Crystal, Space group, System, measured, Method, Remark, V/N [Å³/atom]
Ca₂ScSbO₆, "Fm3̄m, #225", -, -, SevenNet-0 (machine-learned potential), -, 13
VW3Se8, Pmm2, -1% biaxial strain in the (010) plane, -, rev-vdW-DF2, -, 20
C₂HgN₂O₂, "Cmce, #64", external pressure of 4.5 GPa, -, PET-OMat-S+D3(BJ) (machine-learned potential), -, 13
alpha-gallia, -, "(101̄0) biaxial strain, ε = -2.4%", "unstrained Ga2O3 (C2/m): volume = 10.44 Å³/atom (273 K, diffraction)", GFN1-xTB (tight binding), -, 10
Pd4NiCuGa2, P4/mmm, -, -, DFT-PBEsol, -, 13
ZrNiRh₂, "Pmmm, #47", -, -, DFT-PBEsol, doubtful: it relaxed to a cell whose proportions differ from the given one's by over 8%, 14
TiNiAl6, C2, -, -, HSEsol, -, 15
La₄NiO₈, "Cmmm, #65", -, -, PET-OMat-S (machine-learned potential), -, 14
HgCdSeTe, "Fmm2, #42", -, -, PET-OMat-S (machine-learned potential), -, 33
Cs₂Li₄UO₆, "P3̄m1, #164", -, -, hybrid DFT (HSE06), -, 15
Cu₂ZnTiS₂Se₂, "Fmm2, #42", -, -, DFT-PBEsol, -, 20
In₃HfRh₈, "P3m1, #156", -, -, DFT-PBEsol, -, 16